Simulation summary

[r2SCAN+U] NH4VP2O7 (P21/c): magnetisation = 0.15 T
[r2SCAN+rVV10] C6H16Br6N4O4Re (P-1): magnetisation = 0.075 T
[r²SCAN] GaMn8V3 (P3m1): magnetisation = 0.19 T, spin polarisation at Fermi level = -46 %
[r²SCAN] ordered Zr0.5Ti0.5Co2 (F-43m): magnetisation = 0.60 T, spin polarisation at Fermi level = 8 %
[r2SCAN+U] In3Mn5O12 (P1): magnetisation = 1.10 T, spin polarisation at Fermi level = 100 %
[r²SCAN] CrRh7 (Fm-3m): magnetisation = 0.18 T, spin polarisation at Fermi level = 18 %
[r²SCAN] ZnMg2Ba (R3m): magnetisation = 0.032 T, spin polarisation at Fermi level = 55 %
[r2SCAN+U] K3CdPu2O9 (Cm): magnetisation = 0.051 T
[r2SCAN+rVV10] NbInKCl6 (P-31c): magnetisation = 0.043 T
[r2SCAN+rVV10] NpCaCl6 (R-3): magnetisation = 0.16 T
[r²SCAN] MnMoSi (P-62m): magnetisation = 0.28 T, spin polarisation at Fermi level = 26 %
[r²SCAN] Al3Sc5 (C2/m): magnetisation = 0.019 T, spin polarisation at Fermi level = 3 %
[r²SCAN] CuAg2BrCl3 (R-3m): magnetisation = 0.073 T, spin polarisation at Fermi level = -90 %
[r²SCAN] Fe25La2P12 (Pbam): magnetisation = 0.90 T, spin polarisation at Fermi level = -23 %
[r²SCAN] Heusler TiCo2Ge: magnetisation = 0.48 T, spin polarisation at Fermi level = 100 % [expt.: saturation moment per atom 0.485 μB (L2_1 Heusler, 5 K, SQUID magnetometry)]
[r²SCAN] RhRuMn2 (P4/mmm): magnetisation = 1.54 T, spin polarisation at Fermi level = 73 %